DFT results

Task: estimate the PBEsol result for FeZrSr2O6 (#225).
Answer: atomic volume 12.1 Å³ per atom

Q: What does PBEsol give for In2Ag3Zr3 (#25)?
A: The atomic volume is 19.9 Å³ per atom.

Task: estimate the LDA result for hcp Al (#194).
Answer: atomic volume 16.0 Å³ per atom
In the lab, Al (Fm-3m) shows a volume of 16.60 Å³/atom (diffraction).

Task: estimate the PBE result for SnPb2S2Se (#156).
Answer: atomic volume 27.3 Å³ per atom